First-principles data

* Fe14CoIn [Cmmm]: PBEsol DOS near EF (about ±0.4 eV) 0.904 states/eV per atom, spin polarization near EF 5.81 %, maximum local spin moment 2.321 μB
* tetragonal SrPtGa2Pb [#107], external pressure of 10 GPa: MS0 DOS near EF (about ±0.2 eV) 0.344 states/eV per atom
* tetragonal Fe4CoPt3 [#123]: PET-OMat-S (machine-learned potential) C44 102.2 GPa, Poisson's ratio (Hill) 0.326, polycrystalline longitudinal sound velocity 4.721 km s⁻¹, polycrystalline transverse sound velocity 2.397 km s⁻¹, Debye temperature ΘD from the average sound velocity 337.0 K
* Pt4Te [P-421c]: r2SCAN heat of formation 0.05 eV atom⁻¹
* monoclinic Ga2AlTe4 [#5]: WC (remark: doubtful: it includes the strain energy of another functional's geometry) energy per atom referenced to the I-42m atomic arrangement 19.43 meV/atom
* hexagonal RuB [#187], external pressure of 4.5 GPa: r2SCAN a-axis length 2.845 Å, lattice parameter c 2.837 Å, density 9.342 g/cc, mean distance to the closest neighbouring atom 2.170 Å, shortest B–X distance (X in the first shell) 2.170 Å, distance from boron to the furthest atom in its first coordination sphere 2.170 Å; vs experiment: RuB (P-6m2) at ambient pressure: a = 2.851, c = 2.855 Å (experimental value quoted from the source's ref. 10)
* orthorhombic Ti5Ru6Al [#71]: PBEsol incompressibility 232 GPa
* tetragonal K3NbO4 [#121]: r2SCAN heat of formation -2.39 eV atom⁻¹
* orthorhombic ordered Ba0.75Ca0.25Te0.5Se0.5 [#46]: PBEsol mean atomic volume 35.8 Å³ per atom
* Pd2PtCd2O8 [C2/m]: HSE06 theoretical band-gap energy 2.57 eV
* orthorhombic ordered CdS0.25Se0.75 [#25], in the Hg4SSe3 lattice: LDA (remark: doubtful: the gap is so narrow that the bands may be inverted) hole effective mass mh* harmonically averaged over directions 0.110 mₑ
* Li4FeAs2 [Immm]: PBEsol density 2.483 g/cc, mean distance to the closest neighbouring atom 2.429 Å, a-axis length 4.081 Å, cell length b 6.951 Å, lattice parameter c 11.01 Å, mean first-shell distance at the As site 2.252 Å
* valentinite (Sb2O3), under uniaxial strain of -2.25% in the [001] direction, other dimensions fixed: PBEsol energy relative to the unstrained structure 2.873 meV/atom, longitudinal stress in uniaxial tension (+) or compression (−) -2.256 GPa
* Fe2WCSn [P4/mmm]: PBEsol magnetic moment 0.69 μB/atom
* ZnCd4S4Se [P1]: HSE06 theoretical band-gap energy 2.12 eV
* SrLaAgSe3 [C2/m], -1.5% biaxial strain in the (010) plane: PET-OMAD-S (machine-learned potential) mean atomic volume 26.8 Å³ per atom
* PbGeO4 [Cmmm]: PBEsol incompressibility 176 GPa
* tetragonal AuGaSe2 [#84]: LDA (remark: doubtful: it relaxed to a cell whose proportions differ from the given one's by over 8%) mean atomic volume 26.8 Å³ per atom
* rhombohedral ZnPbSSe [#160]: PBEsol heat of formation -0.46 eV atom⁻¹
* tetragonal Rb2GeClBr5 [#107], (001) in-plane biaxial strain of +1.6%: PBEsol energy relative to the unstrained structure 0.778 meV/atom, average in-plane normal stress (+ tensile, − compressive) 0.263 GPa
* monoclinic ordered Ga0.5Al0.5P0.75Sb0.25 [#8]: GFN1-xTB (tight binding) (remark: without LO-TO splitting) top zone-centre optical mode 402 cm-1
* hexagonal RbTlSc2Te4 [#187]: GAM (remark: doubtful) low-frequency dielectric constant 28.0
* Sr2RuAlO6 [Fm-3m]: MACE-MPA-0 (machine-learned potential) (remark: not the ground state) incompressibility 157 GPa
* cubic ordered Hf0.5Zr0.5Fe2 [#216]: r2SCAN incompressibility 143 GPa